Computed values

Formula; Space group; System; Functional; Remark; Result; experimental value
GaAl2N3; P3m1, #156; neutral vacant aluminum site (VAl) (site 2 of 2), 24-atom cell; PBE0; doubtful: the moment doesn't fit the electron count, so bands are partly filled on this k-mesh; "calculated widest gap in the density of states around E_F 2.271 eV; calculated E_LUMO − E_HOMO 0.000 eV; cell spin magnetic moment 1.5 μB; largest local spin magnetic moment μ_spin 0.436 μB"; GaAl2N3 (alloy, P63mc): band gap 4.87 eV (film, optical transmittance and reflectance)
Ga2AlInO6; R3, #146; -; DFT-PBE; doubtful: it includes the strain energy of another functional's geometry; E_f -2.0 eV atom⁻¹; -
ordered Hf0.8Ti0.2N; I4/mmm, #139; (1 1 0) facet, 8.9 Å film; RPBE; doubtful: it includes the strain energy of another functional's geometry; specific surface energy 1.3 J m⁻²; -
CaAs2O6; P-31m, #162; silicon atom occupying an arsenic lattice site (SiAs), 1 in 6; DFT-PBE; -; "cell spin magnetic moment 1 μB; largest local spin magnetic moment μ_spin 0.109 μB"; -
TiNbAlC; P-6m2, #187; -; DFT-PBEsol; -; "unit cell dimension a 3.051 Å; unit cell dimension c 13.80 Å"; -
Nb; Im-3m; (001) surface, 14.7 Å film; DFT-PBE; doubtful: it includes the strain energy of another functional's geometry; specific surface energy 2.3 J m⁻²; Nb (Im-3m): mean surface energy 2.1 J/m² (high temperature, printed temperature unit doubtful)
CsKMg2F6; Fm-3m, #225; -; DFT-PBEsol; -; bulk modulus K 73 GPa; -
corundum-type indium(III) oxide; R-3c, #167; (0001) facet, 4.8 Å film; HSE06@PBE; -; calculated electronic band gap 2.7 eV; bulk In2O3 (corundum (α), R-3c): optical gap 3.7 eV
Si2CGe; R3m, #160; (11-20) facet, 5.0 Å film; RPBE; -; vacuum work function 4.6 eV; -
titanium nitride; -; (0 0 1) facet, 19.1 Å film; MEAM (force field); -; specific surface energy 1.8 J m⁻²; -
H2Zn4AsPO10; P1; -; DFT-PBEsol; -; average volume per atom 11 Å3/atom; -
AgLiS; Cmcm, #63; (1 0 0) facet, 9.0 Å film; PBE+D3(BJ); -; conduction band minimum below the vacuum level 3.0 eV; -
ordered In0.25Ga0.75Se; P21/m, #11; -; r²SCAN+D4; -; average electron effective mass 0.14 mₑ; -
titanium monosulfide; P63/mmc, #194; tungsten atom occupying a titanium lattice site (WTi), 1 in 18; DFT-r2SCAN; -; density of electronic states g(E) within roughly 0.4 eV on either side of the Fermi level 0.606 states/eV per atom; -
AlTaO4; C2/m; (001) surface, 18.6 Å film; PBE0@PBE; -; E_vac − E_VBM 8.5 eV; -
boron nitride; P-6m2, #187; two-dimensional crystal, 2 layers; DFT (LDA); -; cleavage energy E_cl 0.2 J m⁻²; -